GGA-PBEsol gives Nb4RuAlC2 (space group P-6m2, hexagonal) a formation energy per atom of -0.50 eV atom⁻¹.

GGA-PBEsol predicts that CdZrN2 (space group I41/amd) (on the lattice of MgZrN2) has a compression modulus of 315 GPa.

HSE gives Cs2ScI5 (space group P4/mmm, tetragonal) (uniaxial strain ∥ [001]: -0.75%) (remark: doubtful) a hole effective mass (harmonic mean over directions) of 0.931 m_0.

r²SCAN gives PdAg2Cu3Sn6 (space group P3m1, trigonal) (uniaxial strain ∥ [0001]: +2%) an avg. transverse strain ε_T of -0.500 %.

LDA+SOC gives Ru3Ge (space group Fm-3m) a magnetic moment of 0.22 μ_B/atom.

r²SCAN gives FeCoNi3 (space group R3m, rhombohedral) (at a pressure of 8 GPa) an a-axis length of 2.447 Å, a unit-cell edge length c of 30.19 Å, a ρ of 9.251 g/cm^3, an average nearest-neighbor distance ⟨d_NN⟩ of 2.443 Å, a shortest Ni nearest-neighbour distance of 2.436 Å and a maximum first-shell bond length around nickel of 2.479 Å.

vdW-DF2 gives Pd5AuIn3 (space group P6_3/mcm, hexagonal) (at a pressure of 2.5 GPa) a calculated band gap E_g of 0.00 eV.

GGA-PBEsol predicts that NiAg3O6 (space group Cmmm, orthorhombic) (with the lattice vectors of NiCu3O6) has a near-Fermi-level density of states (DOS, window half-width ≈ 0.2 eV) of 0.677 states/eV per atom.

mTASK predicts that CsIBr2 (space group P63/mmc) has a calculated lowest direct band-gap energy E_dir of 3.265 eV.

r²SCAN gives ScRhGe (space group P-62m, hexagonal) a near-Fermi-level density of states (DOS, window half-width ≈ 0.2 eV) of 0.359 states/eV per atom.

mBEEF predicts that Ca2Sc2O5 (space group P4/mmm, tetragonal) (remark: doubtful) has a hole effective mass (harmonic mean over directions) of 1.250 m_0.

GW (G₀W₀@r2SCAN) predicts that Pb2SeTe (space group Fd-3m, cubic) has a calculated band gap E_g of 1.00 eV. Experimentally, PbSe0.5Te0.5 (alloy, Fm-3m) has a band gap of 0.3 eV (300 K, optical gap).

GGA-PBEsol predicts that SmIr3B (space group Pm-3m) (+0.75% biaxial strain in the (001) plane) has a ρ of 16.27 g/cm^3, an average nearest-neighbor distance ⟨d_NN⟩ of 2.282 Å, a shortest B nearest-neighbour distance of 2.095 Å, a maximum first-shell bond length around boron of 2.120 Å and a lattice strain perpendicular to the (001) planes of -0.462 %.

GGA-PBEsol predicts that RuFe2ZnC (space group P4/mmm, tetragonal) has a near-Fermi-level density of states (DOS, window half-width ≈ 0.2 eV) of 0.670 states/eV per atom, a DOS spin polarization near E_F of -48.67 %, a largest local spin magnetic moment μ_spin of 1.877 μ_B, an E_MCA (positive: easy axis, negative: easy plane) of 0.239 meV per atom, a K_MCA (> 0 for an easy axis) of 3.406 MJ/m³ and an orbital part of the moment on the most strongly magnetic element of 0.060 μ_B.

GGA-PBEsol predicts that Cd2Hg2SSe3 (space group P3m1, trigonal) has a calculated band gap E_g of 0.00 eV.

GGA-PBEsol predicts that Cr5W4 (space group P-3m1, trigonal) has a near-Fermi-level density of states (DOS, window half-width ≈ 0.2 eV) of 0.645 states/eV per atom.